PBEsol+DMFT predicts that monoclinic Ca1 Co1 F5 in C2/m (biaxially strained by -3% in the (001) plane) has a calculated band gap of 4.41 eV.
revM11 gives monoclinic Bi6 S4 Se2 Te3 in Cm a calculated smallest direct gap of 4.892 eV.
PET-OMat-S (machine-learned potential) predicts that tetragonal Ag1 Au1 Mn1 in I4mm has a volume of 16.9 A^3/atom.
PBEsol gives rhombohedral K1 P3 Zn4 in R-3m a volume of 19.5 A^3/atom. In the lab, it shows a volume of 20.19 Å³/atom (200 K, diffraction).
B3PW91 predicts that β-V2O5 in P21/m has a calculated band gap of 3.11 eV. In the lab, V2O5 (orthorhombic layered (Pmmn)) shows an optical gap of 2.38 eV (optical reflectance).
r2SCAN+D3(BJ) gives trigonal Re2 S5 Te3 W2 in P3m1 (biaxially strained by +2% in the (0001) plane) a volume of 20.5 A^3/atom.
r2SCAN gives tetragonal Al1 Ir1 O4 in I41md (under 2.5 GPa pressure) a volume change of -0.945 %.
PBEsol predicts that rhombohedral Mg1 S1 Se1 Zn1 in R3m (biaxially strained by +1% in the (10-10) plane) has a strain perpendicular to the (10-10) plane of -0.929 %.